r2SCAN+D3(BJ) run on GaBrI₂ (P1̄) finished: electron effective mass m* = 1.05 m0
WC run on Ga₆N₅As (P31m) finished: theoretical VBM–CBM gap = 1.02 eV
r2SCAN run on Ga₄AlP₂BiSb₂ (Cm) finished: directional harmonic mean hole mass ⟨1/mh*⟩⁻¹ = 0.091 m0, highest Γ-point phonon frequency of the simulation cell = 405.8 cm⁻¹, ΔE_mix vs. Cm Ga₄AlP₂Sb₃ and Cm Ga₄AlP₂Bi₃ = 3.819 meV per atom
LDA run on PbRbSbCl₆ (P312) (remark: doubtful: it relaxed to a cell whose proportions differ from the given one's by over 8%) finished: theoretical VBM–CBM gap = 2.79 eV
evGW0@r2SCAN run on YZnAsO (P4/nmm), on the lattice of YZnPO finished: theoretical minimum vertical band gap = 1.850 eV [observed: unstrained YZnAsO (P4/nmm): band gap 1.9 eV (optical)]
PBEsol run on AlCuPt₂ (P4mm) finished: average volume per atom = 14.0 A^3/atom
PET-OMat-S (machine-learned potential) run on SnPb₂MgTe₃S (Pm) finished: bulk elastic modulus = 26 GPa
HSE06 run on ScNi5Al4 (P4/mmm) finished: theoretical VBM–CBM gap = 0.00 eV
PBEsol+DMFT run on PdPtSi (F4̄3m) finished: largest local d moment surviving at long times in the paramagnet = 0.000 μ_B, highest instantaneous on-site magnetic moment of the d electrons = 0.755 μ_B, quasiparticle mass enhancement = 1.012
MGGAC run on Al₂Pd₄YCa (P6̄m2) finished: electronic density of states near the Fermi level (within about 0.2 eV) = 0.498 states/eV per atom
r2SCAN run on GaBiO₃ (Cm), at 6 GPa finished: lowest optical phonon frequency at Γ (imaginary shown as negative) = 67.63 cm⁻¹, average ε∞ = 5.305, n∞ (orientational average) = 2.303
HSE06+D3 run on Sr₄Cl₃FAt₄ (I4̄2m) finished: lowest optical phonon frequency at Γ (imaginary shown as negative) = -31.78 cm⁻¹
Stillinger-Weber (force field) run on ZnCdSe₂ (P6₃mc) finished: average volume per atom = 25.1 A^3/atom
PBEsol run on PdPtRuNb (Pmmm) finished: theoretical VBM–CBM gap = 0.00 eV
HSE06 run on Cs₂SeI₄ (I4/mmm), +3% biaxial strain in the (001) plane, other dimensions held finished: theoretical VBM–CBM gap = 2.40 eV
PBEsol run on Ga₃ScSe₄Te₂ (C2) (remark: doubtful: the cell and its end members may not have kept one structure) finished: ΔE_mix vs. Immm Sc₂Se₂Te and Immm Ga₂Se₂Te = 57.49 meV per atom
HSE06 run on WSbO4 (Pnc2) finished: average volume per atom = 15.4 A^3/atom
SevenNet-0 (machine-learned potential) run on NiVSi (C2/m) (remark: doubtful: it relaxed to a cell whose proportions differ from the given one's by over 8%; without LO-TO splitting) finished: highest Γ-point phonon frequency = 428 cm⁻¹
PBEsol run on ZnCoEr (Imma) finished: electronic density of states near the Fermi level (within about 0.2 eV) = 2.683 states/eV per atom, near-EF spin polarization = -80.04 %, highest spin moment of any atom = 2.494 μ_B
AM05 run on AlTa₂Zr₃ (Cmmm) (remark: doubtful: it includes the strain energy of another functional's geometry) finished: formation energy from the elements = -0.02 eV/atom
HSE06 run on PbSn₂Si (I4̄2d), -1% uniaxial strain along [110] finished: average volume per atom = 31.9 A^3/atom
AK13 run on half-Heusler IrHfSb finished: ne − no = 0.000
PBEsol run on AlNiRuNb (I4̄m2) finished: lowest optical phonon frequency at Γ (imaginary shown as negative) = 154.9 cm⁻¹
PET-OMAD-S (machine-learned potential) run on Ga₅In₂As₇ (R3m) finished: polycrystalline shear modulus in the Voigt-Reuss-Hill approximation = 31.06 GPa, Hill-averaged Young's modulus = 79.33 GPa, second-order elastic constant C11 = 105.5 GPa, second-order elastic constant C12 = 37.56 GPa, second-order elastic constant C13 = 32.03 GPa, second-order elastic constant C33 = 119.9 GPa